DFT results

Calculations on Al7GaSe4Te4 (No. 160) with PBE+D3(BJ) yield a formation energy of -0.43 eV/atom. Calculations on a two-dimensional (2D) nanosheet of vanadium(III) chloride (VCl3) (No. 148) (1L nanosheet) with DFT-r2SCAN yield a net magnetic moment of 0.50 μB/atom. With DFT-r2SCAN, we obtain for AlIn3P4 (No. 38) a calculated band gap of 1.55 eV. When AlIn3P4 (alloy, P63mc) is measured, the band gap is 2.05 eV (nanostructure, 300 K, cathodoluminescence). With optB88-vdW, we obtain for Ir2MgSi (No. 225) a calculated band gap of 0.00 eV. Calculations on the (001) surface of ZrGeO4 (I41/a) (8.0 Å film) with DFT-PBE yield an electron affinity of 3.85 eV. Calculations on the (010) facet of mohite (dicopper tin trisulfide) (film thickness 17.1 Å) with DFT-HSE06 yield a calculated smallest direct gap of 0.886 eV. With SevenNet-0 (machine-learned potential), we obtain for Al4BSb2As3 (Imm2) a bulk modulus of 71 GPa. Calculations on MgO2Zn (11-20) (No. 156) (film thickness 4.9 Å) with r²SCAN+rVV10 (remark: doubtful: it includes the strain energy of another functional's geometry) yield a surface energy of 1.46 J/m2. Calculations on a two-dimensional (2D) nanosheet of gallium(II) selenide (GaSe) (No. 187) (4-layer stack) with HSE06@PBE yield a calculated band gap of 1.81 eV. Experiment gives GaSe (trilayer, P-6m2) a band gap of 2.3 eV (few layers, film, 3 layers, scanning tunnelling spectroscopy). With PBE+D3(BJ), we obtain for MoSeTe (P63mc) (remark: doubtful) a static dielectric constant of 17.6. With PET-OMAD-S (machine-learned potential), we obtain for Ge2MoSi4W2 (No. 42) a shear modulus (Hill average) of 154.6 GPa, a Young's modulus (Hill average) of 369.4 GPa, a Poisson's ratio (Hill average) of 0.195, a longitudinal speed of sound in a polycrystal of 6.518 km/s, a transverse speed of sound in a polycrystal of 4.013 km/s and an elastic Debye temperature of 548.8 K. Calculations on a neutral missing Ca atom in cesium calcium hydride (CsCaH3) (No. 166) (-1% biaxial epitaxial strain on (111) (ordered-phase indexing), 45-atom simulation cell, elemental phases as reference) with DFT (LDA) yield a formation energy of 7.25 eV. Calculations on CoFe (010) (No. 67) (film thickness 6.0 Å) with revPBE yield a density of states within about 0.2 eV of the Fermi level of 0.956 states/eV per atom, a spin polarisation near the Fermi level of -69.25 % and a largest spin moment on one atom of 2.813 μB. Calculations on a neutral missing Se atom (site 5 of 5) in Al8S3Se5 (No. 156) (supercell of 48 atoms) with PBE0@PBE (remark: doubtful) yield a calculated widest gap near the Fermi level of 2.324 eV. Calculations on C49-titanium disilicide (001) (film thickness 7.2 Å) with BLYP (remark: doubtful: it includes the strain energy of another functional's geometry) yield a surface energy of 1.05 J/m2. Calculations on NiCuAl3 (P3m1) with EAM (force field) yield a bulk modulus of 88 GPa. Calculations on α-quartz germania (0001) (No. 152) (film thickness 11.5 Å) with PBE+D3(BJ) yield an ionization energy of 8.31 eV. Calculations on AlC2Mo3 MAX phase with PET-MAD-S 1.6 (machine-learned potential) yield a bulk modulus of 207 GPa. With DFT (LDA), we obtain for a neutral As-on-In antisite (next to 1 As and 5 Br) in a sheet of As3Bi2Br3In2 (supercell of 20 atoms) (remark: doubtful) an electron affinity of 5.25 eV. With revPBE+D3(BJ), we obtain for a sheet of CaH4CdO4 (P2/m) (1 layer) an ionization energy of 4.49 eV. Calculations on the (001) facet of magnesium metal (Mg) (No. 225) (film thickness 11.3 Å) with PET-OMAD-S (machine-learned potential) yield a surface energy of 0.73 J/m2. Experiment gives Mg (P63/mmc) a mean surface energy of 0.79 J/m². With DFT-PBE, we obtain for N5Nb3Ta2 (No. 38) a formation energy of -1.17 eV/atom. Calculations on Ag substituting for Na in Na2CaOF2 (P4/mmm) (1 in 8) with DFT-PBE yield a lattice constant a of 4.650 Å, a lattice constant c of 4.706 Å, a mean distance from the doped site to its 4 nearest neighbours of 2.385 Å and a change in volume per atom of -0.132 %. With CHGNet 0.3.0+D3(BJ) (machine-learned potential), we obtain for α-cristobalite silicon dioxide (100) (No. 92) (film thickness 7.6 Å) a surface energy of 0.70 J/m2. Experiment gives SiO2 (amorphous) a mean surface energy of 0.259 J/m² (296 K, surface in air, HF solution calorimetry). With DFT-PBE, we obtain for FeRu (110) (No. 221) (film thickness 8.4 Å) a work function of 4.80 eV. Calculations on CsF2Rb (No. 123) with PBE+D3(BJ) yield an energy of mixing from RbF and CsF in the Fm-3m structure of 11.13 meV/atom. Calculations on InN3Sc2 (No. 47) with DFT-PBEsol (remark: doubtful) yield a static dielectric constant of 55.6. Calculations on BiSbSe3 (No. 160) with PET-OMAD-S+D3(BJ) (machine-learned potential) yield a bulk modulus of 49 GPa. Calculations on a two-dimensional (2D) nanosheet of GaIn2SSe2 with DFT-PBE yield a formation energy of -0.55 eV/atom. With DFT-PBE, we obtain for Ag2AlGaTe4 (No. 82) (remark: doubtful) a static dielectric constant of 13.4. Calculations on the (001) facet of calcium selenate (CaSeO4) (No. 88) (film thickness 11.6 Å) with DFT-PBEsol yield a mean distance to the nearest neighbour of 1.785 Å, a distance between the film's outermost nuclei of 10.58 Å and a shortest distance between two atoms of 1.654 Å. With DFT-PBE, we obtain for pyrite-type stannic oxide (001) (film thickness 5.1 Å) (remark: doubtful: it includes the strain energy of another functional's geometry) a surface energy of 1.37 J/m2.